compound, symmetry, case, theory, V/N [Å³/atom], measured
TaS4, "P4/mcc, tetragonal", -, SCAN, 19, -
Co4GeSi3, "R3, rhombohedral", pressure: 16 GPa, r2SCAN meta-GGA, 10, -
ZrTa2Nb3N6, "C2/m, monoclinic", pressure: 4 GPa, PET-MAD-S 1.6 (machine-learned potential), 11, -
Cu3Au-type Mg3In, -, -, DFT-LDA, 21, -
Mg2ZnO3, P-3m1, -1.2% biaxial strain in the (0001) plane, r2SCAN meta-GGA, 9, -
In3AlSb4, "Pmm2, orthorhombic", (100) plane strained biaxially by +0.75%, DFT (PBEsol), 33, -
InGaAlSb3, "P3m1, trigonal", -, rSCAN, 31, -
Na2HPO4, "P2_1, monoclinic", +0.5% uniaxial strain parallel to [010], PET-OMat-S (machine-learned potential), 12, -
GaAlSbBi, "Pmm2, orthorhombic", -, rev-vdW-DF2, 32, -
SrPbRu2O6, "Imm2, orthorhombic", -, DFT (PBE), 13, -
LaRu3Si2, "P6/mmm, hexagonal", (0001) plane strained biaxially by -1.6%, DFT (PBEsol), 16, unstrained LaRu3Si2 (P63/m): volume = 16.55 Å³/atom (diffraction)
Pb3ZnSe4, "R-3m, rhombohedral", pressure: 6 GPa, PBE+D3, 24, -